Computed values

Ca2PN3 (space group Cmce) | AFQMC on the volume (with the RPA's size correction) | bulk modulus by AFQMC: 129 GPa | volume by AFQMC: 12.54 Å³ per atom | correction by AFQMC to the volume: 0.1 %
SrCd₂O₃ (space group Cmcm) | AFQMC on the volume (with the RPA's size correction) | bulk modulus by AFQMC: 93 GPa | volume by AFQMC: 16.76 Å³ per atom | correction by AFQMC to the volume: -0.4 %
Be₂AlPN₄ (space group Pnma) | AFQMC on the volume (with the RPA's size correction) | bulk modulus by AFQMC: 202 GPa | volume by AFQMC: 8.64 Å³ per atom | correction by AFQMC to the volume: 0.5 %
SrO₂ (space group Immm) | AFQMC on the volume (with the RPA's size correction) | bulk modulus by AFQMC: 76 GPa | volume by AFQMC: 15.20 Å³ per atom | correction by AFQMC to the volume: 0.1 %; vs lab value: SrO2 (I4/mmm): volume 13.76 Å³/atom (diffraction)
Mg₂Ge₃O₈ (space group C2/m) | AFQMC on the volume (with the RPA's size correction and r²SCAN's curve) | bulk modulus by AFQMC: 161 GPa | volume by AFQMC: 10.35 Å³ per atom
K₂BC₃N₃ (space group Fdd2) | AFQMC on the volume (with the RPA's size correction) | bulk modulus by AFQMC: 28 GPa | volume by AFQMC: 17.41 Å³ per atom | correction by AFQMC to the volume: -1.9 %
YAl(BO₃)₂ (space group P6₃/m) | AFQMC on the volume (with the RPA's size correction) | bulk modulus by AFQMC: 176 GPa | volume by AFQMC: 9.77 Å³ per atom | correction by AFQMC to the volume: 0.0 %